L12 NbRu3 (space group Pm-3m) by HSE06 (remark: without LO-TO splitting) → highest zone-center phonon frequency 212 cm⁻¹
Al3Cu2 (space group #139), at a pressure of 4 GPa by HISS → computed band gap 0.00 eV
LiZrRhSn (space group F-43m), -2.25% biaxial strain in the (001) plane by PBEsol → volume 16.0 Å³ per atom
ScTiAl6 (space group P4/mmm) by HSE06 → computed band gap 0.00 eV
MgPt4AgSb (space group P4/mmm) by HSE06 → bulk modulus 165 GPa
AlTe (space group C2/m) by r²SCAN → density of states within about 0.4 eV of the Fermi level 0.403 states/eV per atom
Cd2Sn2S3Se (space group #8), using the Pb2Sn2S3Se cell parameters by PBEsol → lowest optical phonon at the zone centre (negative if imaginary) 18.96 cm⁻¹
MgSnP2O8 (space group C2/m), -1.5% biaxial strain in the (100) plane by SevenNet-0 (machine-learned potential) → volume 11.7 Å³ per atom
I4Br3F (space group #44) by r²SCAN+D3(BJ) → density 4.440 g/cm³, mean distance to the nearest neighbour 2.506 Å, lattice constant a 7.142 Å, lattice constant b 16.95 Å, lattice constant c 4.736 Å, mean distance from Br to its 2 nearest neighbours 2.691 Å
AlAs by PBEsol → volume 22.9 Å³ per atom [experiment: volume = 22.67 Å³/atom (diffraction)]
ordered Ga0.625Al0.375P (space group #160) by HSE06 → mean electron effective mass 0.38 electron masses
ZrVSe4 (space group #12) by LDA (remark: doubtful: it includes the strain energy of another functional's geometry) → formation energy -0.99 eV per atom